* rock-salt scandium(III) nitride in Fm-3m, no. 225: DFT-HSE06 calculated bandgap 0.91 eV; vs measured: band gap 0.9 eV
* VOCl in Pmmn: rev-vdW-DF2 density of states within about 0.2 eV of the Fermi energy 0.787 states/eV per atom, DOS spin polarization near EF 100 %, largest local spin magnetic moment μ_spin 1.869 μ_B; vs measured: ordered moment 1.3 μB (for V, roughly, at 2 K, by neutron diffraction, on a powder)
* barium ferroniobate (Ba2FeNbO6) in P4/mmm, no. 123: PET-OMat-S (machine-learned potential) (remark: not the ground state) volume per atom 14.0 Å³ per atom
* wurtzite GaAs in P63mc, +2% biaxial strain in the (10-10) plane: DFT-PBE volume per atom 24.7 Å³ per atom; vs measured: unstrained GaAs (F-43m): volume 22.59 Å³/atom (diffraction)
* Zr3La4O12 in R-3, no. 148: MACE-MPA-0 (machine-learned potential) (remark: without LO-TO splitting) highest Γ-point phonon frequency 696 cm-1
* NiS in Fm-3m, +1.5% uniaxial strain along [111]: DFT-PBE lattice parameter a 4.744 Å, mass density 5.646 g/cc, nearest-neighbor distance averaged over all atoms 2.372 Å, distance from nickel to the closest atom in its first coordination shell 2.372 Å, longest Ni–X distance (X = first-shell neighbor) 2.372 Å, strain averaged over the two transverse directions -0.544 %; vs measured: unstrained NiS (millerite, R3m): density 5.5 g/cm³ (specific gravity)
* Sb2TeSe in R-3m: DFT-r2SCAN density of states within about 0.2 eV of the Fermi energy 0.521 states/eV per atom
* LiNa7B4O10 in P1, no. 1: HSE06@PBE calculated minimum direct band gap 5.436 eV
* Co7Fe in P4/mmm, no. 123, -1.5% uniaxial strain along [100]: vdW-DF-C09 net magnetic moment μ 1.70 μB/atom
* Ta2S5 in C2/m, no. 12, at 0.5 GPa: PET-OMAD-S (machine-learned potential) (remark: doubtful: it relaxed to a cell whose proportions differ from the given one's by over 8%) volume per atom 23.7 Å³ per atom
* Pt3Se2Te4 in C2/m, no. 12, C2/m order with 44% unlike pairs: PBE+D3(BJ) density of states within about 0.2 eV of the Fermi energy 0.352 states/eV per atom, ΔE vs. Cm order -5.517 meV/atom
* IrTiO4 in Cmmm, no. 65, +1% uniaxial strain along [001]: DFT (LDA) volume per atom 10.3 Å³ per atom
* AgCaO2 in Cmme, no. 67: MACE-MPA-0 (machine-learned potential) volume per atom 13.8 Å³ per atom
* Ag4BN2Cl in P4/mmm, no. 123: DFT-PBEsol lattice parameter a 4.401 Å, c-axis length 6.399 Å, mass density 6.776 g/cc, nearest-neighbor distance averaged over all atoms 1.993 Å
* Cr2CuAgO4 in C2/m, no. 12: DFT-PBEsol lattice parameter a 11.92 Å, b 2.969 Å, c-axis length 5.118 Å, mass density 6.283 g/cc, nearest-neighbor distance averaged over all atoms 1.940 Å, lattice angle β of the conventional cell 98.00 deg
* Zr3Ge3N8 in R-3m: LDA (VWN) mh* (harmonic average over directions) 0.670 mₑ